- SnGe3Se2Te2 in Pm, #6, under biaxial strain of -1% in the (001) plane: rev-vdW-DF2 a 4.435 angstrom, lattice constant b 4.087 angstrom, c 11.72 angstrom, theoretical density 5.859 g cm⁻³, mean nearest-neighbour distance 2.708 angstrom, smallest first-neighbour distance of tin 2.772 angstrom
- Ba2ZrTiO6 in P4/mmm, #123, +0.8% strain applied along the [001] axis: DFT (PBEsol) a 4.092 angstrom, c 8.194 angstrom, theoretical density 6.168 g cm⁻³, mean nearest-neighbour distance 2.175 angstrom, smallest first-neighbour distance of zirconium 2.046 angstrom, maximum distance from Zr to its first-shell neighbors 2.146 angstrom
- Mo2SSe2Te in P3m1, #156: PBE+D3(BJ) a 3.296 angstrom, c 12.82 angstrom, theoretical density 7.014 g cm⁻³, mean nearest-neighbour distance 2.522 angstrom, smallest first-neighbour distance of tellurium 2.698 angstrom, maximum distance from Te to its first-shell neighbors 2.698 angstrom
- WSiGe in P3212, -1.5% uniaxial strain along [0001]: r2SCAN meta-GGA a 4.712 angstrom, c 6.599 angstrom, theoretical density 11.17 g cm⁻³, mean nearest-neighbour distance 2.580 angstrom, smallest first-neighbour distance of tungsten 2.583 angstrom, maximum distance from W to its first-shell neighbors 2.763 angstrom
- SrMn2ZrO6 in P4/mmm, #123, at p = 12 GPa: DFT (PBEsol) a 3.655 angstrom, c 7.379 angstrom, theoretical density 6.480 g cm⁻³, mean nearest-neighbour distance 1.974 angstrom, average distance from the Mn site to its 6 nearest neighbors 1.845 angstrom
- ordered GdSe0.5S0.5 in R-3m, #166: DFT (PBEsol) a 3.972 angstrom, c 19.70 angstrom, theoretical density 7.878 g cm⁻³, mean nearest-neighbour distance 2.787 angstrom
- ZrSi2O6 in C2: DFT (PBEsol) a 9.922 angstrom, lattice constant b 4.904 angstrom, c 5.811 angstrom, theoretical density 2.861 g cm⁻³, mean nearest-neighbour distance 1.662 angstrom, β (conventional cell) 92.25 degrees
- ScLuAl2O6 in Pmma, #51, at p = 6 GPa: DFT (PBE) a 7.386 angstrom, lattice constant b 5.132 angstrom, c 5.091 angstrom, theoretical density 6.365 g cm⁻³, mean nearest-neighbour distance 1.923 angstrom, smallest first-neighbour distance of oxygen 1.859 angstrom
- L11 PtAg: DFT (PBEsol) a 2.779 angstrom, c 14.01 angstrom, theoretical density 16.10 g cm⁻³, mean nearest-neighbour distance 2.779 angstrom
- 21R-SiC, -1% strain applied along the [0001] axis: DFT (PBEsol) a 3.084 angstrom, c 52.37 angstrom, theoretical density 3.242 g cm⁻³, mean nearest-neighbour distance 1.878 angstrom, smallest first-neighbour distance of silicon 1.876 angstrom, maximum distance from Si to its first-shell neighbors 1.885 angstrom [experiment: unstrained SiC (21R, R3m): a = 3.08, c = 52.89 Å; unstrained SiC (phase not stated): density = 3.21 g/cm³ (pore-free)]
- SnSi7C8 in P3m1: DFT (PBE) a 3.155 angstrom, c 20.76 angstrom, theoretical density 3.819 g cm⁻³, mean nearest-neighbour distance 1.906 angstrom
- RuPtNi2Ge4 in Pm, #6, under biaxial strain of -1.2% in the (001) plane: DFT (PBEsol) a 5.305 angstrom, lattice constant b 3.503 angstrom, c 6.166 angstrom, theoretical density 10.20 g cm⁻³, mean nearest-neighbour distance 2.402 angstrom, smallest first-neighbour distance of nickel 2.404 angstrom
- TaV2MoCN3 in P3m1, #156, under biaxial strain of -1.2% in the (0001) plane: DFT (PBE) a 2.815 angstrom, c 11.15 angstrom, theoretical density 9.398 g cm⁻³, mean nearest-neighbour distance 2.107 angstrom, smallest first-neighbour distance of molybdenum 2.160 angstrom, maximum distance from Mo to its first-shell neighbors 2.192 angstrom
- CrFeSeTe in P3m1: DFT (PBEsol) a 3.853 angstrom, c 5.324 angstrom, theoretical density 7.629 g cm⁻³, mean nearest-neighbour distance 2.508 angstrom
- B2 MnZn in Pm-3m: DFT (PBE) a 3.022 angstrom, theoretical density 7.239 g cm⁻³, mean nearest-neighbour distance 2.617 angstrom [experiment: a = 3.07 Å (diffraction)]
- Sc2AuAlGe2 in Pmm2, #25: DFT (PBEsol) a 3.208 angstrom, lattice constant b 4.364 angstrom, c 7.542 angstrom, theoretical density 7.220 g cm⁻³, mean nearest-neighbour distance 2.647 angstrom
- Cs2Cd3N2Se in P6/mmm, #191: DFT (PBE) (remark: doubtful) a 7.000 angstrom
- KAgIn2Se4 in I-4, #82, at p = 2 GPa: DFT (PBE) a 7.112 angstrom, c 8.974 angstrom, theoretical density 5.067 g cm⁻³, mean nearest-neighbour distance 2.679 angstrom, smallest first-neighbour distance of potassium 3.169 angstrom, maximum distance from K to its first-shell neighbors 3.169 angstrom
- CuAuO2 in R-3m, at 8 GPa: DFT (PBE) a 2.970 angstrom, c 18.22 angstrom, theoretical density 10.47 g cm⁻³, mean nearest-neighbour distance 2.002 angstrom, volumetric strain -5.278 %
- Sn2OF2 in C2/m, -0.8% biaxial strain in the (100) plane: rev-vdW-DF2 (remark: doubtful: the cell may not be fully relaxed) a 9.264 angstrom, theoretical density 5.237 g cm⁻³, mean nearest-neighbour distance 2.137 angstrom, smallest first-neighbour distance of oxygen 2.078 angstrom, maximum distance from O to its first-shell neighbors 2.124 angstrom, strain perpendicular to the (100) plane 0.580 % [experiment: Sn2OF2 (C2/m): a = 9.296, b = 8.076, c = 5.074 Å (diffraction structure determination, on the paper's own axes); unstrained Sn2OF2 (C2/m): density = 5.11 g/cm³ (single crystal, measured density)]
- NbW3S8 in Pmm2, #25, under biaxial strain of +1.2% in the (010) plane: r2SCAN+D3(BJ) a 3.249 angstrom, lattice constant b 12.20 angstrom, c 5.634 angstrom, theoretical density 6.697 g cm⁻³, mean nearest-neighbour distance 2.419 angstrom, smallest first-neighbour distance of sulfur 2.405 angstrom
- BaSrZrTiO6 in Pmm2, #25, under biaxial strain of +1.5% in the (001) plane: r2SCAN meta-GGA a 4.140 angstrom, lattice constant b 16.35 angstrom, c 4.103 angstrom, theoretical density 5.503 g cm⁻³, mean nearest-neighbour distance 2.125 angstrom, maximum distance from O to its first-shell neighbors 2.181 angstrom
- CaBaHfZrO6 in Pm, #6, +1% strain applied along the [100] axis: r2SCAN meta-GGA a 5.902 angstrom, lattice constant b 4.115 angstrom, c 5.840 angstrom, theoretical density 6.360 g cm⁻³, mean nearest-neighbour distance 2.150 angstrom, smallest first-neighbour distance of oxygen 2.019 angstrom
- AuAgPb3 in C2, #5, -1.5% strain applied along the [001] axis: r2SCAN meta-GGA a 11.48 angstrom, lattice constant b 6.789 angstrom, c 6.858 angstrom, theoretical density 11.69 g cm⁻³, mean nearest-neighbour distance 2.921 angstrom, smallest first-neighbour distance of lead 2.889 angstrom
- La2Ni3Ga9 in Cmcm: DFT (PBE) a 13.10 angstrom, lattice constant b 7.605 angstrom, c 9.720 angstrom
- ZrTi2GeO8 in P2, #3, +1.5% strain applied along the [010] axis: DFT (PBE) a 5.379 angstrom, lattice constant b 5.501 angstrom, c 5.655 angstrom, theoretical density 4.370 g cm⁻³, mean nearest-neighbour distance 1.944 angstrom, smallest first-neighbour distance of zirconium 2.055 angstrom
- SnSSe, two-dimensional crystal: DFT (PBEsol) a 3.727 angstrom, lattice constant b 6.442 angstrom, mean nearest-neighbour distance 2.614 angstrom, vertical distance between the top and bottom atoms 3.221 angstrom
- YCd2 in P6/mmm, #191, under biaxial strain of +1.5% in the (11-20) plane: DFT (PBE) a 4.976 angstrom, c 3.551 angstrom, theoretical density 6.921 g cm⁻³, mean nearest-neighbour distance 3.013 angstrom, smallest first-neighbour distance of yttrium 3.347 angstrom, maximum distance from Y to its first-shell neighbors 3.551 angstrom
- V8RuSn4Si2 in I-42m, #121: DFT (PBE) a 10.05 angstrom, c 4.752 angstrom
- HfTiSiGe in Pmm2, #25, at p = 6 GPa: DFT (PBE) a 3.760 angstrom, lattice constant b 7.508 angstrom, c 4.574 angstrom, theoretical density 8.414 g cm⁻³, mean nearest-neighbour distance 2.624 angstrom, smallest first-neighbour distance of hafnium 2.724 angstrom
- CuAu-ordered InGaP2 in P-4m2, +0.75% uniaxial strain along [110]: DFT (PBEsol) a 3.998 angstrom, c 5.676 angstrom, theoretical density 4.510 g cm⁻³, mean nearest-neighbour distance 2.419 angstrom, smallest first-neighbour distance of indium 2.523 angstrom, maximum distance from In to its first-shell neighbors 2.523 angstrom
- AuCuSn2 in R3, #146: r2SCAN meta-GGA a 7.402 angstrom, c 15.83 angstrom, theoretical density 9.906 g cm⁻³, mean nearest-neighbour distance 2.651 angstrom, smallest first-neighbour distance of copper 2.512 angstrom, maximum distance from Cu to its first-shell neighbors 2.889 angstrom